Compound	Space group	Case	Theory	Remark	Result	observed
Ag2 Ge1 Hg1 Te4	I-42m, #121	biaxially strained by +1% in the (100) plane	r²SCAN	-	lowest zone-center optical phonon frequency (negative if imaginary) 22.04 cm^-1	-
Ta2Al3In	Fmmm	-	LDA	-	mean density of states in a window of roughly ±0.2 eV centred on E_F 0.642 states/eV per atom	-
C1 Ge3 Si2 Sn2	Cmm2, #35	-	r²SCAN	-	density 5.109 g/cc; mean distance to the closest neighbouring atom 2.235 Å; length of lattice vector a 7.708 Å; b lattice parameter 7.890 Å; lattice parameter c 5.596 Å; mean shortest distance from Si to any other atom 2.007 Å	-
Cd2 Hg1 Se3	Imm2, #44	-	mBEEF	-	volume 29.4 Å^3/atom	-
Ag3 Bi2 Ce1	P-3m1, #164	-	PET-OMat-S (machine-learned potential)	-	C11 103.5 GPa; C12 58.33 GPa; C13 43.91 GPa; C33 58.35 GPa; C44 2.69 GPa	-
Cd5ZnSe4Te2	P3m1	-	r²SCAN	without LO-TO splitting	highest optical phonon frequency at Γ 219 cm^-1	-
Ga1 In1 Na2 Se4	I-4, #82	at a pressure of 0.5 GPa	r²SCAN	without LO-TO splitting	highest optical phonon frequency at Γ 253 cm^-1	-
Ag1 S4 Sn2 Y1	P2/m, #10	+1% uniaxial deformation along [001]	GGA-PBEsol	-	E_strain 0.478 meV per atom; uniaxial tensile stress (negative in compression) 0.696 GPa	-
Ba2Ga3Si	P6/mmm	-3% biaxial strain in the (11-20) plane, other dimensions held	r²SCAN	without LO-TO splitting	highest optical phonon frequency at Γ 344 cm^-1	-
Ag1 Al4 Cu1	P4/mmm, #123	-	HSE	-	mean density of states in a window of roughly ±0.2 eV centred on E_F 0.224 states/eV per atom	-
Cs2 Ga2 Se1 Te3	C2, #5	-	LDA	-	electron band mass 0.30 mₑ	-
Cu1 In4 Ni2	I4/mmm, #139	-	TM	-	E_form -0.09 eV atom⁻¹	-
Mo5 Ti1	Cmmm, #65	-	vdW-DF3-opt2	-	mean density of states in a window of roughly ±0.2 eV centred on E_F 0.480 states/eV per atom	-
Mg2CdZnTe4	Cm	-0.75% uniaxial strain along [010]	GGA-PBEsol	-	lowest zone-center optical phonon frequency (negative if imaginary) 32.42 cm^-1; one-third of the trace of the high-frequency dielectric tensor 7.009; directionally averaged long-wavelength refractive index 2.647	-
Cd2 Ga1 Na1 Se4	Pmn21, #31	-	MACE-MPA-0+D3(BJ) (machine-learned potential)	-	θ_D from elastic constants 161.0 K	-
CaIrO3-type MgGeO3	-	+2.25% uniaxial deformation along [010]	r²SCAN	-	volume 9.2 Å^3/atom	unstrained MgGeO3 (C2/c): volume 10.88 Å³/atom (293 K, diffraction)
MgRbCl3	Pm-3m	-	DSH	-	theoretical energy gap 7.41 eV	-
chalcopyrite ZnGeSb2	-	biaxially strained by -3% in the (001) plane	GGA-PBEsol	-	volume 27.2 Å^3/atom	-
F6 Pb1 Zr1	Fm-3m, #225	-	LDA	-	isotropic shear modulus μ (Hill approximation) 16.99 GPa; aggregate Young's modulus Y (VRH) 46.37 GPa; C11 149.4 GPa; C12 10.96 GPa; C44 2.83 GPa	-
Ba1 I1 N1 Sr1	P63mc, #186	-	GGA-PBEsol	without LO-TO splitting	highest optical phonon frequency at Γ 402 cm^-1	-
PdNiSn	P42/mmc	-	AM05	doubtful: it includes the strain energy of another functional's geometry	E_form -0.27 eV atom⁻¹	-
SbSO	I4/mmm	-	GGA-PBEsol	without LO-TO splitting	highest optical phonon frequency at Γ 509 cm^-1	-
SrZn2AlGe	Fmm2	-	GGA-PBEsol	doubtful: it relaxed to a cell whose proportions differ from the given one's by over 8%	volume 19.8 Å^3/atom	-
Pd1 Ta1 Zn2	P4/mmm, #123	-	WC	-	mean density of states in a window of roughly ±0.2 eV centred on E_F 0.398 states/eV per atom; average band velocity magnitude at E_F 5.472 10⁵ m/s	-